Simulation summary

Task: estimate the HSE06@PBE result for a sheet of CdH2O2 [P-3m1] (2 layers).
Answer: calculated direct band gap 3.661 eV

Q: What does HSE06@PBE give for the (100) surface of SiGeN2O [P21] (4.8 Å film)?
A: The calculated direct band gap is 4.482 eV.

Task: estimate the DFT-PBE result for a (11-20)-oriented surface of InN2Sc [P3m1] (5.3 Å film).
Answer: calculated direct band gap 1.184 eV

Q: What does DFT-PBEsol give for the (001) surface of AlN [Fm-3m] (22.2 Å film)?
A: The calculated direct band gap is 3.365 eV.
When AlN (F-43m) is measured, the smallest direct gap is 5.93 eV (film, spectroscopic ellipsometry).

Q: What does PBE+D3(BJ) give for the (100) surface of rutile GeO2 [P42/mnm] (11.0 Å film)?
A: The calculated direct band gap is 1.619 eV.
Measurements on bulk GeO2 (rutile, P42/mnm) find a band gap of 4.6 eV (single crystal, spectroscopic ellipsometry).

Q: What does RPBE give for F6Li2Sn [P-31m]?
A: The calculated direct band gap is 4.404 eV.

Q: What does PBE+D3 give for Cd2ZnSSe2 [I-4m2]?
A: The calculated direct band gap is 0.842 eV.

Task: estimate the DFT-PBE result for a (001)-oriented surface of AlO3Sc [C2/m] (19.2 Å film).
Answer: calculated direct band gap 3.985 eV

Task: estimate the HSE06@PBE result for a free-standing 2D crystal of BiSbTe3 [R3m] (3 layers).
Answer: calculated direct band gap 0.562 eV

Task: estimate the DFT (LDA) result for a free-standing 2D crystal of skippenite (Bi2Se2Te) (3 layers).
Answer: calculated direct band gap 0.517 eV
Measurements on bulk Bi2Se2Te (alloy, R-3m) find a band gap of 0.25 eV (ARPES at 10-80 K).

Task: estimate the optB88-vdW result for a (100)-oriented surface of tetragonal HfO2 (9.0 Å film).
Answer: calculated direct band gap 3.301 eV
Experiment gives bulk HfO2 (phase not stated) a smallest direct gap of 5.9 eV.

Q: What does r2SCAN+rVV10 give for a free-standing 2D crystal of GeSe4Sn [P2/m] (2 layers)?
A: The calculated direct band gap is 0.622 eV.

Q: What does optB88-vdW give for Bi2SSb2SeTe4 [Cm]?
A: The calculated direct band gap is 0.344 eV.

Q: What does PBEsol+D3(BJ) give for anti-CdCl2-type Cs2O [R-3m]?
A: The calculated direct band gap is 1.438 eV.
When Cs2O (R-3m) is measured, the smallest direct gap is 2.2 eV (powder, 4.2 K, optical absorption).

Task: estimate the hybrid DFT (HSE06) result for C2SiZr [R3m].
Answer: calculated direct band gap 1.743 eV

Task: estimate the PBEsol+D3(BJ) result for a free-standing 2D crystal of As2S3 [P-1] (2 layers).
Answer: calculated direct band gap 1.988 eV
Experimentally, bulk As2S3 (phase not stated) has a smallest direct gap of 2.9 eV (single crystal, 10 K, strong direct-transition edge, optical absorption).

Task: estimate the LDA (VWN) result for a free-standing 2D crystal of CdS2Sn [R3m] (1 layer).
Answer: calculated direct band gap 0.855 eV

Q: What does HSE06@PBE give for a (10-10)-oriented surface of CdMgSe2 [P63mc] (7.5 Å film)?
A: The calculated direct band gap is 2.237 eV.

Q: What does PBE+D3 give for Cd3SSeTe [Cm]?
A: The calculated direct band gap is 0.538 eV.

Task: estimate the HSE06@PBE result for a free-standing 2D crystal of Bi4S3Se3 [C2/m] (1 layer).
Answer: calculated direct band gap 1.759 eV

Q: What does DFT (r2SCAN) give for a (001)-oriented surface of scrutinyite-type O2Sn (13.1 Å film)?
A: The calculated direct band gap is 1.086 eV.
As measured, O2Sn (Pbcn) has a band gap of 3.74 eV (film, optical transmission).

Q: What does hybrid DFT (HSE06) give for orthorhombic GeS?
A: The calculated direct band gap is 1.824 eV.
Experimentally, it has a smallest direct gap of 1.6 eV (single crystal, room-temperature absorption).

Task: estimate the r2SCAN+D4 result for a (110)-oriented surface of BeTe [F-43m] (13.9 Å film).
Answer: calculated direct band gap 2.573 eV
Measurements on bulk BeTe (zinc blende, F-43m) find a smallest direct gap of 4.1 eV (300 K, optical reflection).

Q: What does hybrid DFT (HSE06) give for In2SeS [R3m]?
A: The calculated direct band gap is 1.402 eV.